DFT results

r2SCAN meta-GGA predicts that tetragonal ZrAmBa₂O₆ (No. 123) has a formation energy from the elements of -3.30 eV/atom.

DD-r2SCANH with spin-orbit coupling predicts that monoclinic ZnTlPO₄ (No. 4) has a calculated band gap of 6.21 eV.

GGA-PBE predicts that cubic InCu₄Lu (No. 216) has a formation energy from the elements of -0.28 eV/atom.

r2SCAN+rVV10 predicts that orthorhombic MoCs₂Se₄ (No. 62) has a D_calc of 4.49 g/cc, a ΔE vs. competing phases of -38 meV atom⁻¹ and a cohesive energy (E_coh) of 3.66 eV/atom.

r2SCAN meta-GGA predicts that hexagonal AlPdTi (No. 194) has a net spin moment of 0.00 μB per atom.

Experiment gives CoNaF3 (Pnma) a volume of 11.83 Å³/atom (293 K, diffraction). r2SCAN+U gives monoclinic CoNaF₃ (No. 11) an average volume per atom of 11.4 Å3/atom.

r2SCAN meta-GGA predicts that tetragonal Fe₆HfSc₂ (No. 141) has a calculated band gap of 0.00 eV.

r2SCAN meta-GGA gives trigonal IrLiTe₂ (No. 164) a D_calc of 8.56 g/cc.

r2SCAN+rVV10 gives orthorhombic GdOI (No. 59) a formation energy from the elements of -2.86 eV/atom.

In the lab, CaSrSiO4 (Pna21) shows a volume of 13.21 Å³/atom (diffraction). r2SCAN meta-GGA predicts that monoclinic CaSrSiO₄ (No. 14) has an average volume per atom of 13.0 Å3/atom.

r2SCAN meta-GGA gives monoclinic Cu₂GeO₄ (No. 10) a formation energy from the elements of -1.16 eV/atom.

r2SCAN meta-GGA predicts that orthorhombic Lu₂TlF₇ (No. 65) has a calculated band gap of 5.70 eV.

r2SCAN meta-GGA predicts that hexagonal Pt₆CaB₃ (No. 187) has a formation energy from the elements of -0.55 eV/atom.

r2SCAN meta-GGA gives hexagonal Sn₄MnTi (No. 180) a formation energy from the elements of -0.11 eV/atom.

r2SCAN+rVV10 predicts that cubic Au₂FeMn (No. 225) has a D_calc of 13.37 g/cc, a ΔE vs. competing phases of 148 meV atom⁻¹, a cohesive energy (E_coh) of 4.08 eV/atom and a density of states at the Fermi level of 0.60 per eV per atom.

Experiment gives V2Ta (Fd-3m) a bulk modulus of 194 GPa (resonant ultrasound spectroscopy). r2SCAN meta-GGA gives C14 Laves phase V₂Ta a compression modulus of 211 GPa.